DFT results

MgZn2-type ScTc2, double counting: fixed, kelvin: 600 by PBEsol+DMFT at 600 K with a fixed double counting, paramagnetic => paramagnetic DMFT band gap 0.0 eV, DMFT mass enhancement 1.1, Sommerfeld coefficient γ per formula unit from DMFT 10.2 mJ/(mol K²), maximum persistent local magnetic moment along one axis in the paramagnetic state (DMFT) 0.2 μB, largest equal-time local moment ⟨m_z²⟩^(1/2) from dynamical mean-field theory (DMFT) 1.75 μB; vs experiment: ScTc2 (P63/mmc): band gap 0 eV (a metal, no gap)
MoMnGe in F-43m, double counting: fixed, kelvin: 600 by PBEsol+DMFT at 600 K with a fixed double counting, paramagnetic => paramagnetic DMFT band gap 0.0 eV, DMFT mass enhancement 2.0, Sommerfeld coefficient γ per formula unit from DMFT 20.2 mJ/(mol K²), maximum persistent local magnetic moment along one axis in the paramagnetic state (DMFT) 0.9 μB, largest equal-time local moment ⟨m_z²⟩^(1/2) from dynamical mean-field theory (DMFT) 2.07 μB
C15 ScFe2, double counting: fixed, kelvin: 600 by PBEsol+DMFT at 600 K with a fixed double counting, paramagnetic => paramagnetic DMFT band gap 0.0 eV, DMFT mass enhancement 2.4, Sommerfeld coefficient γ per formula unit from DMFT 39.2 mJ/(mol K²), maximum persistent local magnetic moment along one axis in the paramagnetic state (DMFT) 1.1 μB, largest equal-time local moment ⟨m_z²⟩^(1/2) from dynamical mean-field theory (DMFT) 2.07 μB
tetragonal Ti2CuSb3 in No. 115, double counting: fixed, kelvin: 600 by PBEsol+DMFT at 600 K with a fixed double counting, paramagnetic => paramagnetic DMFT band gap 0.0 eV, DMFT mass enhancement 1.2, Sommerfeld coefficient γ per formula unit from DMFT 15.7 mJ/(mol K²), maximum persistent local magnetic moment along one axis in the paramagnetic state (DMFT) 0.3 μB, largest equal-time local moment ⟨m_z²⟩^(1/2) from dynamical mean-field theory (DMFT) 1.67 μB
L12 FeNi3, double counting: fixed, kelvin: 600 by PBEsol+DMFT at 600 K with a fixed double counting, paramagnetic => paramagnetic DMFT band gap 0.0 eV, maximum persistent local magnetic moment along one axis in the paramagnetic state (DMFT) 2.6 μB, largest equal-time local moment ⟨m_z²⟩^(1/2) from dynamical mean-field theory (DMFT) 2.78 μB
epsilon-diiron nitride, double counting: following, kelvin: 600 by PBEsol+DMFT at 600 K, paramagnetic => paramagnetic DMFT band gap 0.0 eV, DMFT mass enhancement 4.3, Sommerfeld coefficient γ per formula unit from DMFT 53.7 mJ/(mol K²), maximum persistent local magnetic moment along one axis in the paramagnetic state (DMFT) 1.9 μB, largest equal-time local moment ⟨m_z²⟩^(1/2) from dynamical mean-field theory (DMFT) 2.49 μB
rhombohedral PbTiS2 in No. 166, double counting: fixed, kelvin: 600 by PBEsol+DMFT at 600 K with a fixed double counting, paramagnetic => paramagnetic DMFT band gap 0.0 eV, DMFT mass enhancement 1.3, Sommerfeld coefficient γ per formula unit from DMFT 7.3 mJ/(mol K²), maximum persistent local magnetic moment along one axis in the paramagnetic state (DMFT) 0.3 μB, largest equal-time local moment ⟨m_z²⟩^(1/2) from dynamical mean-field theory (DMFT) 1.51 μB